Relaxed structures from a DFT study of N on O's site in YOF (R-3m)

They can include metastable forms and reference structures, such as a clean host or a free molecule. Learned potentials proposed many of the starting structures, and made any amorphous part.

A periodic cell (F22NO21Y22, charge +3, net moment 2 μB), relaxed in DD-RSH-CAM:
66
Lattice="7.5924 -6.5752 0 -7.5924 -2.1917 6.2998 -1.8981 -7.6711 -6.2998" pbc="T T T"
F -0.033 -8.636 -5.58
Y 3.628 -13.068 -4.651
Y -1.901 -10.014 -4.562
Y 1.869 -9.789 -4.527
O 3.741 -10.98 -4.04
O 0.012 -10.931 -3.983
N -1.777 -7.581 -3.903
O 1.847 -7.548 -3.885
O -0.96 -7.058 -3.14
O -0.023 -13.109 -2.305
O 1.95 -9.872 -2.277
O 5.672 -9.863 -2.307
O -5.641 -9.839 -2.311
O -1.939 -9.822 -2.284
O -3.753 -6.652 -2.321
Y 3.82 -11.017 -1.764
Y -5.696 -7.631 -1.816
Y -3.812 -10.991 -1.717
Y 0.016 -10.948 -1.73
Y 5.759 -7.647 -1.716
Y 0.001 -4.179 -1.726
Y 2.096 -7.789 -1.623
Y -2.127 -7.826 -1.336
F 1.457 -5.725 -1.102
F -7.505 -8.701 -0.789
F -0.005 -8.509 -0.792
F -1.66 -5.639 -0.789
F 1.91 -12.037 -0.743
F -0.008 -2.19 -0.666
F -5.679 -12.011 -0.624
F -1.915 -12.049 -0.648
F -3.861 -8.855 -0.565
F 3.887 -8.77 -0.626
F -5.575 -7.571 0.612
F -3.708 -4.466 0.624
F 3.639 -4.474 0.588
F -1.815 -14.317 0.722
F 0.024 -10.881 0.662
F 1.947 -7.641 0.694
F 0.061 -4.363 0.691
F -3.808 -10.938 0.827
F -1.938 -7.718 0.827
F 5.837 -7.597 0.845
Y -7.312 -8.572 1.38
Y -1.907 -12.044 1.746
Y -5.627 -5.423 1.745
Y 0.052 -8.767 1.801
Y 3.847 -8.758 1.761
Y -1.903 -5.499 1.78
Y 1.853 -5.485 1.786
Y -3.759 -8.787 1.876
O 1.966 -9.841 2.288
O -7.507 -6.595 2.332
O -3.799 -6.578 2.337
O -0.01 -6.577 2.315
O 3.768 -6.54 2.278
O -1.873 -3.337 2.303
O -1.847 -9.874 2.351
O 0.053 -8.758 4.031
O -1.913 -5.485 4.022
O -5.668 -5.41 4.036
O -3.729 -8.775 4.095
Y -5.627 -3.252 4.55
Y -0.016 -6.556 4.558
Y -3.788 -6.546 4.551
F -1.878 -7.639 5.649

A periodic cell (F22NO21Y22, charge +2, net moment 1 μB), relaxed in DD-RSH-CAM with forces of up to 0.71 eV/Å left:
66
Lattice="7.5924 -6.5752 0 -7.5924 -2.1917 6.2998 -1.8981 -7.6711 -6.2998" pbc="T T T"
F -0.235 -8.633 -5.387
Y 3.617 -13.046 -4.852
Y -1.931 -9.966 -4.558
Y 1.858 -9.818 -4.551
O 1.904 -14.181 -3.971
O -0.017 -10.987 -4.026
O 3.739 -10.961 -4.002
O 1.911 -7.636 -4.021
N -2.253 -7.477 -3.715
O -3.162 -6.912 -2.85
O -0.033 -13.173 -2.279
O -5.705 -9.884 -2.313
O -1.854 -9.886 -2.282
O 1.886 -9.824 -2.293
O 5.708 -9.845 -2.315
O 0.019 -6.609 -2.285
Y 0.02 -11 -1.769
Y 5.725 -7.666 -1.777
Y -3.809 -10.957 -1.731
Y 3.825 -10.793 -1.745
Y -5.823 -7.781 -1.732
Y 1.939 -7.642 -1.743
Y -0.005 -4.384 -1.743
Y -1.691 -7.795 -1.489
F 2.28 -12.272 -1.061
F -1.924 -12.067 -0.678
F -7.571 -8.801 -0.694
F 3.819 -8.75 -0.723
F -3.802 -8.616 -0.737
F -2.028 -5.543 -0.732
F 1.876 -5.484 -0.703
F 0.024 -2.213 -0.68
F -5.806 -11.968 -0.623
F 0.075 -8.817 -0.6
F 0.153 -11.107 0.565
F 3.725 -4.339 0.602
F -1.909 -14.293 0.673
F -3.807 -10.916 0.661
F 1.942 -7.652 0.714
F -5.754 -7.631 0.683
F 5.706 -7.638 0.661
F -0.064 -4.399 0.679
F -3.847 -4.338 0.676
F -1.861 -7.687 0.756
Y -1.891 -12.068 1.712
Y -3.775 -8.772 1.735
Y 3.792 -8.76 1.745
Y 1.862 -5.494 1.736
Y 0.035 -8.757 1.782
Y -7.521 -8.693 1.756
Y -5.685 -5.469 1.761
Y -1.934 -5.474 1.75
O -1.846 -9.898 2.253
O 1.892 -9.857 2.318
O -7.603 -6.574 2.315
O -3.808 -6.577 2.272
O -0.02 -6.559 2.305
O -1.908 -3.283 2.298
O -3.775 -8.769 3.97
O -0.001 -8.754 4.015
O -5.71 -5.487 3.982
O -1.95 -5.443 4.007
Y -3.835 -6.569 4.51
Y -0.035 -6.555 4.547
Y -5.721 -3.304 4.555
F -1.937 -7.642 5.52

A periodic cell (F22NO21Y22, charge +1), relaxed in DD-RSH-CAM with forces of up to 0.35 eV/Å left:
66
Lattice="7.5924 -6.5752 0 -7.5924 -2.1917 6.2998 -1.8981 -7.6711 -6.2998" pbc="T T T"
F -0.206 -8.639 -5.45
Y 3.689 -13.092 -4.814
Y 1.854 -9.825 -4.552
Y -1.971 -9.837 -4.491
O -0.026 -10.953 -4.018
O 3.758 -10.947 -4.023
O 1.884 -7.652 -4.002
N -2.171 -7.512 -3.775
O -3.207 -6.872 -2.794
O -0.016 -13.16 -2.29
O -5.707 -9.888 -2.319
O 1.898 -9.856 -2.298
O 5.709 -9.851 -2.318
O -1.864 -9.915 -2.237
O 0.055 -6.583 -2.222
Y 0.02 -10.994 -1.768
Y 3.847 -10.865 -1.791
Y -5.779 -7.773 -1.758
Y 5.715 -7.675 -1.783
Y -3.809 -10.962 -1.726
Y 1.943 -7.664 -1.739
Y 0.004 -4.374 -1.715
Y -1.718 -7.777 -1.547
F 2.261 -12.267 -1.013
F -1.924 -12.065 -0.678
F -7.57 -8.786 -0.735
F 3.804 -8.789 -0.742
F -3.817 -8.648 -0.714
F -2.007 -5.516 -0.699
F 1.917 -5.471 -0.684
F 0.011 -2.195 -0.694
F -5.79 -11.981 -0.639
F 0.071 -8.828 -0.614
F -1.894 -14.245 0.621
F 0.144 -11.112 0.574
F 5.65 -7.664 0.608
F 3.751 -4.336 0.626
F -3.819 -10.915 0.662
F -1.871 -7.681 0.746
F 1.931 -7.661 0.701
F -5.751 -7.634 0.696
F -3.846 -4.35 0.697
F -0.053 -4.399 0.675
Y -1.891 -12.067 1.707
Y -3.81 -8.77 1.729
Y 3.78 -8.767 1.733
Y -1.921 -5.462 1.743
Y 1.869 -5.461 1.728
Y 0.022 -8.751 1.768
Y -7.634 -8.714 1.825
Y -5.69 -5.489 1.763
O -1.859 -9.895 2.245
O 1.877 -9.861 2.313
O -7.612 -6.573 2.332
O -3.802 -6.578 2.282
O -0.009 -6.556 2.297
O 3.788 -6.527 2.31
O -1.913 -3.27 2.304
O -3.779 -8.774 3.971
O -0.009 -8.753 4.001
O -5.701 -5.486 3.99
O -1.936 -5.446 4.004
Y -3.82 -6.572 4.523
Y -0.014 -6.554 4.542
Y -5.724 -3.294 4.558
F -1.924 -7.647 5.52

A periodic cell (F22NO21Y22, net moment 1 μB), relaxed in DD-RSH-CAM:
66
Lattice="7.5924 -6.5752 0 -7.5924 -2.1917 6.2998 -1.8981 -7.6711 -6.2998" pbc="T T T"
F 0.051 -8.789 -5.654
Y -1.9 -9.92 -4.599
Y 1.889 -9.853 -4.566
Y 3.735 -13.126 -4.547
N -1.899 -7.687 -4.054
O -0.004 -10.977 -4.008
O 3.784 -10.944 -4.001
O 1.915 -7.659 -3.998
O -0.009 -13.147 -2.295
O -5.686 -9.857 -2.303
O 1.882 -9.858 -2.31
O 5.695 -9.862 -2.301
O -1.899 -9.821 -2.325
O -3.823 -6.563 -2.282
O 0.02 -6.562 -2.282
Y -3.79 -10.947 -1.751
Y -0.007 -10.944 -1.752
Y 3.784 -10.948 -1.744
Y -5.704 -7.665 -1.736
Y 1.904 -7.668 -1.736
Y 5.694 -7.67 -1.739
Y -1.901 -7.634 -1.711
Y 0.007 -4.377 -1.748
F -5.663 -12.059 -0.713
F -1.9 -12.038 -0.697
F 1.881 -12.035 -0.687
F -7.578 -8.759 -0.688
F -3.787 -8.766 -0.686
F -0.005 -8.762 -0.684
F 3.769 -8.782 -0.71
F -1.907 -5.481 -0.698
F 1.915 -5.475 -0.69
F 0.003 -2.201 -0.688
F 5.641 -7.696 0.645
F -1.896 -14.272 0.699
F -3.794 -10.955 0.694
F -0.005 -10.953 0.696
F -5.668 -7.656 0.684
F -1.896 -7.665 0.684
F 1.899 -7.672 0.689
F -3.796 -4.385 0.69
F -0.004 -4.416 0.673
F 3.78 -4.368 0.69
Y -1.898 -12.058 1.745
Y -3.783 -8.768 1.746
Y 0.007 -8.774 1.748
Y 3.802 -8.766 1.738
Y -5.686 -5.466 1.739
Y -1.902 -5.489 1.749
Y 1.887 -5.49 1.744
Y -7.534 -8.743 1.752
O -1.893 -9.862 2.297
O 1.905 -9.857 2.297
O -7.577 -6.562 2.296
O -3.793 -6.575 2.301
O -0.002 -6.585 2.302
O 3.779 -6.571 2.301
O -1.9 -3.306 2.293
O -3.788 -8.766 4.003
O 0.005 -8.772 4.009
O -5.689 -5.474 4.002
O -1.886 -5.48 3.998
Y -3.79 -6.571 4.558
Y 0 -6.58 4.563
Y -5.68 -3.284 4.56
F -1.905 -7.662 5.611

A periodic cell (F22NO21Y22, charge -1), relaxed in DD-RSH-CAM:
66
Lattice="7.5924 -6.5752 0 -7.5924 -2.1917 6.2998 -1.8981 -7.6711 -6.2998" pbc="T T T"
F 0.069 -8.804 -5.665
Y 1.901 -9.868 -4.559
Y 3.839 -13.176 -4.544
Y -1.896 -9.812 -4.548
O 0.01 -10.959 -3.998
O 3.806 -10.948 -3.996
N -1.898 -7.671 -4.002
O 1.908 -7.678 -4
O -0.001 -13.148 -2.295
O -5.699 -9.865 -2.302
O -1.899 -9.905 -2.273
O 1.894 -9.865 -2.304
O 5.695 -9.858 -2.291
O -3.842 -6.549 -2.264
O 0.044 -6.547 -2.263
Y -3.788 -10.958 -1.752
Y -1.899 -7.669 -1.806
Y 1.896 -7.67 -1.751
Y -0.007 -10.953 -1.748
Y 3.79 -10.959 -1.746
Y -5.693 -7.668 -1.742
Y 5.692 -7.673 -1.742
Y 0.003 -4.384 -1.738
F -5.659 -12.065 -0.718
F -1.9 -12.051 -0.692
F 1.873 -12.034 -0.671
F -7.593 -8.772 -0.696
F -3.803 -8.774 -0.696
F 0.007 -8.767 -0.692
F 3.769 -8.777 -0.707
F -1.905 -5.471 -0.688
F 1.927 -5.473 -0.683
F 0.001 -2.181 -0.695
F -1.892 -14.185 0.646
F 5.627 -7.702 0.638
F -3.791 -10.954 0.685
F -0.012 -10.949 0.693
F -5.675 -7.654 0.68
F -1.899 -7.671 0.722
F 1.896 -7.67 0.686
F -3.802 -4.383 0.689
F 0.007 -4.404 0.673
F 3.785 -4.367 0.676
Y -1.899 -12.058 1.745
Y -3.802 -8.763 1.737
Y -0.007 -8.762 1.737
Y 3.796 -8.763 1.743
Y -5.701 -5.484 1.745
Y -1.888 -5.475 1.733
Y 1.91 -5.468 1.742
Y -7.636 -8.791 1.757
O -1.901 -9.862 2.299
O 1.89 -9.864 2.293
O -7.596 -6.559 2.305
O -3.796 -6.567 2.301
O 0.011 -6.573 2.295
O 3.788 -6.583 2.302
O -1.91 -3.289 2.295
O -3.792 -8.761 3.998
O -0.002 -8.765 3.994
O -5.689 -5.477 4.006
O -1.885 -5.486 3.989
Y -3.787 -6.572 4.558
Y 0.004 -6.572 4.559
Y -5.692 -3.283 4.558
F -1.893 -7.668 5.603

A periodic cell (F22NO21Y22, charge +3), relaxed in DD-RSH-CAM with forces of up to 0.19 eV/Å left:
66
Lattice="7.5924 -6.5752 0 -7.5924 -2.1917 6.2998 -1.8981 -7.6711 -6.2998" pbc="T T T"
F -0.26 -8.574 -5.387
Y 3.602 -13.019 -4.823
Y -1.892 -9.934 -4.47
Y 1.863 -9.754 -4.5
O 3.726 -10.942 -4.081
O 1.918 -14.193 -3.983
O 0.055 -10.938 -3.968
O 1.826 -7.569 -3.859
N -2.471 -7.335 -3.383
O -1.239 -6.748 -3.081
O -3.477 -6.686 -2.516
O 0.017 -13.158 -2.274
O -5.64 -9.864 -2.295
O 5.671 -9.838 -2.322
O -1.821 -9.939 -2.202
O 1.996 -9.887 -2.249
Y 3.889 -10.969 -1.781
Y -5.677 -7.715 -1.789
Y -3.788 -10.981 -1.691
Y 0.093 -11.012 -1.722
Y 5.775 -7.638 -1.738
Y -0.025 -4.186 -1.734
Y 2.138 -7.791 -1.625
Y -1.875 -7.907 -1.339
F 1.291 -5.827 -1.16
F 2.133 -12.183 -0.872
F -7.482 -8.748 -0.724
F 0.123 -8.583 -0.71
F -1.756 -5.555 -0.655
F 0.021 -2.183 -0.713
F -1.898 -12.107 -0.604
F -5.751 -11.972 -0.563
F 3.921 -8.762 -0.65
F -3.809 -8.741 -0.648
F 3.553 -4.539 0.478
F 0.133 -10.924 0.609
F -1.866 -14.379 0.687
F -5.631 -7.622 0.68
F 2.011 -7.608 0.714
F 5.844 -7.582 0.74
F -3.742 -4.376 0.656
F 0.085 -4.304 0.727
F -3.818 -10.872 0.765
F -1.884 -7.718 0.856
Y -7.449 -8.589 1.521
Y -1.895 -12.033 1.727
Y -3.775 -8.759 1.834
Y 0.069 -8.754 1.808
Y 3.861 -8.753 1.765
Y -1.88 -5.453 1.752
Y 1.87 -5.478 1.805
Y -5.626 -5.427 1.751
O -1.828 -9.879 2.313
O 1.964 -9.832 2.315
O -3.774 -6.555 2.292
O 0.005 -6.554 2.317
O -7.529 -6.521 2.317
O -1.856 -3.281 2.329
O 0.059 -8.738 4.026
O -5.661 -5.438 4.023
O -1.909 -5.442 4.024
O -3.727 -8.755 4.055
Y -3.773 -6.524 4.496
Y 0.001 -6.549 4.557
Y -5.648 -3.265 4.551
F -1.895 -7.612 5.548

A periodic cell (F22NO21Y22, charge +4, atomic moments summing to 0.8 μB), relaxed in r2SCAN with forces of up to 0.31 eV/Å left:
66
Lattice="7.5924 -6.5752 0 -7.5924 -2.1917 6.2998 -1.8981 -7.6711 -6.2998" pbc="T T T"
F -0.152 -8.682 -5.492
Y 3.574 -13.046 -4.838
Y -1.852 -9.986 -4.56
Y 1.84 -9.778 -4.533
O 3.657 -10.975 -4.076
O 1.97 -14.212 -3.896
O 0.04 -10.977 -3.942
O 1.821 -7.613 -3.912
O -1.885 -7.381 -3.784
N -2.26 -6.282 -3.058
O -3.455 -6.595 -2.431
O -1.825 -9.814 -2.262
O 5.641 -9.822 -2.304
O 0.019 -13.18 -2.193
O -5.644 -9.899 -2.24
O 1.948 -9.865 -2.23
O 3.756 -6.525 -2.206
F 0.192 -6.526 -1.937
Y -3.757 -10.962 -1.687
Y 0.06 -11.012 -1.67
Y 3.82 -10.889 -1.68
Y 2.052 -7.791 -1.652
Y -5.716 -7.75 -1.687
Y 5.717 -7.634 -1.706
Y -0.119 -4.253 -1.732
Y -1.758 -7.87 -1.341
F 2.084 -12.165 -0.791
F -7.518 -8.783 -0.669
F -3.747 -8.647 -0.657
F -0.034 -2.228 -0.656
F -5.725 -12.07 -0.586
F -1.895 -12.018 -0.638
F 0.116 -8.78 -0.579
F 3.873 -8.75 -0.618
F -1.862 -5.502 -0.607
F 3.521 -4.647 0.47
F 2.003 -7.421 0.603
F 0.211 -4.462 0.608
F -1.907 -14.306 0.659
F 0.075 -11.012 0.708
F -3.831 -10.874 0.722
F -5.662 -7.656 0.705
F -3.79 -4.349 0.689
F -1.845 -7.72 0.826
F 5.857 -7.558 0.775
Y -7.482 -8.656 1.582
Y -1.939 -12.062 1.726
Y -3.797 -8.759 1.825
Y 0.034 -8.795 1.85
Y 3.859 -8.77 1.793
Y -5.658 -5.458 1.762
Y -1.867 -5.477 1.753
Y 1.894 -5.508 1.895
O -1.888 -9.868 2.339
O 1.953 -9.841 2.335
O -7.597 -6.606 2.333
O 0.01 -6.593 2.349
O -3.764 -6.55 2.282
O -1.825 -3.292 2.284
O -1.876 -5.425 4.028
O 0.034 -8.782 4.085
O -5.721 -5.544 4.068
Y -3.739 -6.485 4.504
Y -0.002 -6.567 4.594
Y -5.674 -3.316 4.602
F -1.918 -7.619 5.545

A periodic cell (F22NO21Y22, atomic moments summing to 0.7 μB), relaxed in r2SCAN:
66
Lattice="7.5924 -6.5752 0 -7.5924 -2.1917 6.2998 -1.8981 -7.6711 -6.2998" pbc="T T T"
F -0.041 -8.743 -5.6
Y 3.753 -13.124 -4.615
Y 1.877 -9.852 -4.561
Y -1.918 -9.906 -4.55
O -0.008 -10.971 -4.008
O 3.78 -10.944 -4.019
N -1.918 -7.655 -4.042
O 1.907 -7.664 -4.009
O 0.008 -13.16 -2.291
O -5.695 -9.861 -2.295
O -1.9 -9.88 -2.275
O 1.893 -9.868 -2.298
O 5.694 -9.87 -2.299
O -3.756 -6.601 -2.327
O 0.021 -6.561 -2.271
Y 3.804 -10.968 -1.754
Y -5.676 -7.679 -1.75
Y -3.799 -10.963 -1.723
Y 0.005 -10.972 -1.736
Y -1.859 -7.689 -1.704
Y 1.91 -7.674 -1.733
Y 5.695 -7.679 -1.735
Y 0.006 -4.377 -1.73
F 1.924 -12.066 -0.703
F -5.707 -12.037 -0.678
F -1.896 -12.041 -0.69
F -7.575 -8.763 -0.683
F -3.79 -8.762 -0.681
F 0.006 -8.772 -0.68
F 3.78 -8.788 -0.703
F -1.906 -5.484 -0.683
F 1.909 -5.478 -0.683
F 0 -2.201 -0.681
F -1.889 -14.203 0.648
F 5.653 -7.703 0.644
F -3.8 -10.957 0.686
F 0.016 -10.965 0.678
F -5.672 -7.658 0.677
F -1.886 -7.678 0.68
F 1.9 -7.682 0.682
F -3.792 -4.385 0.681
F -0.006 -4.409 0.677
F 3.774 -4.364 0.669
Y -1.898 -12.057 1.726
Y -3.79 -8.768 1.734
Y 0.006 -8.773 1.741
Y 3.8 -8.769 1.729
Y -7.557 -8.724 1.748
Y -5.682 -5.471 1.731
Y -1.901 -5.489 1.738
Y 1.892 -5.487 1.73
O -1.891 -9.866 2.285
O 1.902 -9.86 2.296
O -7.578 -6.557 2.294
O -3.792 -6.576 2.291
O -0.001 -6.583 2.293
O 3.785 -6.575 2.282
O -1.907 -3.305 2.3
O -3.788 -8.77 4.007
O 0.004 -8.772 4.013
O -5.69 -5.471 4.008
O -1.896 -5.483 4.014
Y -3.8 -6.572 4.564
Y 0.008 -6.577 4.569
Y -5.696 -3.282 4.574
F -1.903 -7.67 5.61
